Simulation summary

orthorhombic Hf2NbTl [No. 63] / DFT (PBEsol) / V/N: 20 A^3/atom
Ir4Zn3Si [I4/mmm] / PET-MAD-S 1.6 (machine-learned potential) / V/N: 13 A^3/atom
monoclinic ZrPd2CoSi4 [No. 6] / r2SCAN meta-GGA / V/N: 15 A^3/atom
rhombohedral PbBi2S4 [No. 166], -1% biaxial strain in the (0001) plane / r2SCAN+rVV10 / V/N: 26 A^3/atom; vs lab value: unstrained PbBi2S4 (Pnma): volume = 24.86 Å³/atom (diffraction)
monoclinic C4H12Cl2PtS2 [No. 14] / r2SCAN+D3(BJ) / V/N: 11 A^3/atom
Ta3Ag [Pm-3n] / SevenNet-0 (machine-learned potential) / V/N: 18 A^3/atom
rhombohedral Ru4Si3Ge [No. 146] / MACE-MPA-0 (machine-learned potential) / V/N: 14 A^3/atom
Cs2KRhF6 [Fm-3m] / MS2 / V/N: 19 A^3/atom
tetragonal HfMnRhIr [No. 111] / PET-OMat-S (machine-learned potential) / V/N: 16 A^3/atom
Mn5Pt [Pmmm] / DFT (PBEsol) / V/N: 11 A^3/atom
Ba3Ga4Ge2 [C2/m], +1.5% biaxial strain in the (001) plane / r2SCAN meta-GGA / V/N: 29 A^3/atom
orthorhombic CaZn2O3 [No. 71] / HSE06 hybrid DFT / V/N: 12 A^3/atom
monoclinic SnTiBr6 [No. 12] / vdW-DF / V/N: 35 A^3/atom
hexagonal NbAu2 [No. 191] / HSE06 hybrid DFT / V/N: 17 A^3/atom; vs lab value: volume = 16.69 Å³/atom (diffraction)
monoclinic ZrTiSe4 [No. 10], -1% biaxial strain in the (001) plane / rVV10 / V/N: 24 A^3/atom; vs lab value: unstrained ZrTiSe4 (P2/m): volume = 23.13 Å³/atom (diffraction)
triclinic C18H14O2Se2 [No. 2], +1.5% biaxial strain in the (010) plane / rVV10 / V/N: 11 A^3/atom